Simulation summary

Formula; Symmetry; System; Theory; Remark; Calculated band gap [eV]; experiment
RuIrLa₄Ca₄; I4/mmm, No. 139; -; DFT-r2SCAN; -; 0.0; -
PtBa₃O₄; I4/mmm, No. 139; -0.5% (001) biaxial strain; DFT (LDA); -; 1.6; -
AgY₂Cd; Fm-3m, No. 225; -; DFT-r2SCAN; -; 0.0; -
Al₂VTa; P4/mmm, No. 123; -; DFT-HSE06; -; 0.0; -
Sc₂N; P6₃mc, No. 186; -; r2SCAN+D3(BJ); -; 0.0; -
zinc oxide; -; -3% (10-10) biaxial strain; DFT-PBEsol; -; 0.7; unstrained ZnO (P63mc): band gap = 3.4 eV
Al₃P₂Sb; Cm, No. 8; with the lattice vectors of Ga₃P₂Sb; DFT-HSE06; -; 1.2; -
Pd₂CaPAs; I4mm, No. 107; -; DFT (LDA); -; 0.0; -
OsTeSe; Pmn2₁, No. 31; -; DFT-PBEsol; -; 0.6; -
Sb₂GaP₃; R3, No. 146; -; DFT-HSE06; -; 0.0; -
zirconium monosulfide; P4/nmm, No. 129; -0.8% (110) biaxial strain; HSE12s; -; 0.0; unstrained ZrS (NaCl type, Fm-3m): band gap = 0 eV (a metal, no gap)
Co₂ScBSi; Fmm2, No. 42; -; DFT-r2SCAN; -; 0.0; -
LiAg₄I₅; R-3m, No. 166; -; HISS+SOC; -; 2.4; -
AlB2-type TiB2; P6/mmm; +2.4% biaxial strain in the (10-10) plane; DFT-PBEsol; -; 0.0; unstrained TiB2 (P6/mmm): band gap = 0 eV (a metal, no gap)
Sr₄SeTe₃; Cmmm, No. 65; -; DFT-HSE06; -; 2.5; -
Al₃In₃P₂Sb₄; P3m1, No. 156; -; DFT (LDA); -; 0.0; -
Rb2NaP; P63/mmc; -; DFT-HSE06; -; 0.8; -
Cu₂Hg₂CdTe₅; R3m, No. 160; -; DFT-HSE06; -; 0.0; -
K₆B₂Sb₃As; P1, No. 1; -; DFT-HSE06; -; 1.7; -
NbCaBa₂S₆; C2/m, No. 12; -; DFT-PBEsol; -; 0.0; -
titanium dioxide; C2/m, No. 12; with the lattice vectors of ZrO₂; DFT-HSE06; -; 3.4; unstrained TiO2 (phase not stated): band gap = 3.1 eV (approximate)
BaAu2SnSe4; I222; -; r2SCAN0; -; 2.3; -
In₂ScYN₄; C2/m, No. 12; +2.4% (001) biaxial strain; r2SCAN+rVV10; -; 2.0; -
Cu₂Ni₃La; P6/mmm, No. 191; -; SG4; -; 0.0; band gap = 0 eV (Haucke compound, a metal, no gap)
Au₂MgF₈; C2/m, No. 12; -4.5% biaxial strain parallel to (001), zero out-of-plane strain; DFT (LDA); -; 1.5; -
CdZnCuMgSe₄; I-4, No. 82; at a pressure of 2 GPa; DFT-r2SCAN; -; 0.0; -
Na2CuPS4; I-4; -; optB88-vdW; -; 2.1; -
NaBa2SbO; P4/mmm; -; SCAN; doubtful: the gap is so narrow that the bands may be crossed or inverted; 0.1; -
Mo3Rh; P63/mmc; -; DFT-r2SCAN; -; 0.0; -
SrAg2SnSi; I4mm; -; DFT-PBEsol; -; 0.0; -
PdMoV₂; P4/nmm, No. 129; with the lattice vectors of V₂MoAu; DFT-r2SCAN; -; 0.0; -
Rh₅V₃; Amm2, No. 38; -; DFT-r2SCAN; -; 0.0; -